Simulation summary

With HSE06, we obtain for GeO2 (#217) a theoretical E_gap of 5.83 eV. When GeO2 (rutile, P42/mnm) is measured, the band gap is 4.68 eV (10 K, optical absorption).